Calculated properties

Crystal	Space group	Case	experiment	Method	Remark	Result
tetragonal FeCo<sub>5</sub>Ga<sub>4</sub>	P4/mmm	-	-	r²SCAN	-	rigidity modulus 96 GPa; Young modulus 246 GPa
tetragonal ordered Mg<sub>0.5</sub>Cd<sub>0.5</sub>Se	P-4m2	-	-	r2SCAN+rVV10	without LO-TO splitting	highest Γ-point phonon frequency 287 cm-1
Heusler Co2ZrSn	Fm-3m	-	-	r²SCAN	-	bulk elastic modulus 162 GPa
orthorhombic Sc<sub>4</sub>As<sub>3</sub>Se	Cmmm	-	-	anisotropic Eliashberg theory in r2SCAN	-	anisotropic Eliashberg Tc with the r2SCAN functional (incl. SOC correction, if any) 0.0 K
Sb2S3	Pnma	-	thermal conductivity 1.3 W/(m K) (300 K)	r2SCAN+rVV10	-	lattice thermal conductivity along the a axis at 300 K from the Boltzmann transport equation with r2SCAN 0.57 W/m-K; b-axis lattice thermal conductivity at 300 K from the Boltzmann transport equation with r2SCAN 2.65 W/m-K; lattice thermal conductivity along the c axis at 300 K (BTE, r2SCAN) 0.87 W/m-K; MFP below which phonons contribute 50% of κ<sub>lat</sub> at 300 K (r²SCAN, BTE) 13.6 nm; κ<sub>L</sub> (avg., isotopically pure, 300 K, r2SCAN-BTE) 1.37 W/m-K; 4-phonon to total scattering rate ratio for heat-carrying modes (phonon BTE, r2SCAN, 300 K) 14.0 %
1T-TiS<sub>2</sub>	-	-	-	r2SCAN+rVV10	-	rigidity modulus 31 GPa; Young modulus 74 GPa
orthorhombic BaDyCuTe<sub>3</sub>(0 1 0) slab	Cmcm	-	-	r2SCAN+rVV10	-	surface formation energy 0.61 J/m²
hexagonal ScAlCO	P6<sub>3</sub>mc	-	-	r²SCAN	-	r2SCAN Boltzmann-transport lattice thermal conductivity κ<sub>l</sub> along the best-conducting direction at 300 K 27.71 W/m-K
Ca4Bi2O9	P-3c1	temperature: 300	-	Boltzmann equation in the hybrid HSE06	-	mean phonon thermal conductivity at 300 K from Boltzmann transport with the HSE06 hybrid functional 5.46 W/m-K; smallest eigenvalue of κ<sub>lat</sub> (HSE06, phonon BTE, T = 300 K) 5.02 W/m-K; anisotropy factor κ<sub>lat</sub>(max)/κ<sub>lat</sub>(min) at T = 300 K from the BTE with the HSE06 hybrid functional 1.13; average phonon linewidth as a percentage of frequency at 300 K from a BTE calculation at the HSE06 level 1.94 %; coherence fraction κ<sub>C</sub>/κ<sub>L</sub> at 300 K (HSE06, BTE) 7.40 %
orthorhombic YAlGeO<sub>5</sub>(1 0 0) slab	Pbam	-	-	r²SCAN	-	surface formation energy 1.56 J/m²
rhombohedral MgHfBr<sub>6</sub>(11-29) slab	R3	-	-	r2SCAN+U	-	surface formation energy 0.13 J/m²
Pb2ScSbO6	C2/c	-	-	r²SCAN	-	rigidity modulus 77 GPa; Young modulus 195 GPa
orthorhombic ZrCoSi(1 1 2) slab	Pnma	-	-	r²SCAN	-	surface formation energy 2.20 J/m²
Sr2EuSbO6	P21/c	-	-	r²SCAN	without scattering by spins	lattice thermal conductivity along the a axis at 300 K from the Boltzmann transport equation with r2SCAN 3.14 W/m-K; b-axis lattice thermal conductivity at 300 K from the Boltzmann transport equation with r2SCAN 3.00 W/m-K; lattice thermal conductivity along the c axis at 300 K (BTE, r2SCAN) 3.16 W/m-K; κ<sub>L</sub> (avg., isotopically pure, 300 K, r2SCAN-BTE) 3.09 W/m-K; r2SCAN Boltzmann-transport lattice thermal conductivity κ<sub>l</sub> along the best-conducting direction at 300 K 3.17 W/m-K
orthorhombic InS	Pnnm	-	band gap 2.07 eV (orthorhombic, 4.2 K)	HSE06+D3	-	calculated band gap 1.76 eV
cubic Nd<sub>4</sub>OsIn	F-43m	-	-	r²SCAN	-	average volume per atom 28.9 A^3/atom
α-MnMoO4-type CrVO<sub>4</sub>	-	-	-	r2SCAN+U	-	ρ<sub>calc</sub> 3.93 g/cm^3; formation energy with respect to competing phases 12 meV atom⁻¹
Fe2Co2Al7	I4/mmm	-	-	r2SCAN, from the optical spectrum	-	free-carrier plasma energy 2.10 eV
cubic Ca<sub>3</sub>Bi<sub>2</sub>Ge<sub>3</sub>O<sub>12</sub>	Ia-3d	-	-	r²SCAN	-	rigidity modulus 40 GPa; Young modulus 107 GPa
trigonal Cs<sub>2</sub>Ga<sub>6</sub>Ge<sub>3</sub>Te<sub>14</sub>	P-3m1	-	-	HSE	-	calculated E<sub>g</sub>^dir 1.24 eV
hexagonal DyMgPd	P-62m	-	-	r²SCAN	-	hyperbolic bandwidth 0.00 eV; chroma C* 13; color coordinate L* 82; CIELAB a* -4; b* 12; smallest eigenvalue of the plasma frequency tensor 2.93 eV
K2Sn2O3	I213	gap: HSE06, wavelength: 589, thickness: 500	-	r2SCAN+rVV10 with independent particles and HSE06's gap, at long wavelengths	-	n(0) (IPA) 2.17; IPA birefringence Δn(0) in the static limit 0.000
Sn2SeS	Pmn21	-	-	HSE	-	calculated band gap 1.04 eV
kesterite Ag2ZnGeS4	-	-	-	r2SCANh	-	ε(0) 8.6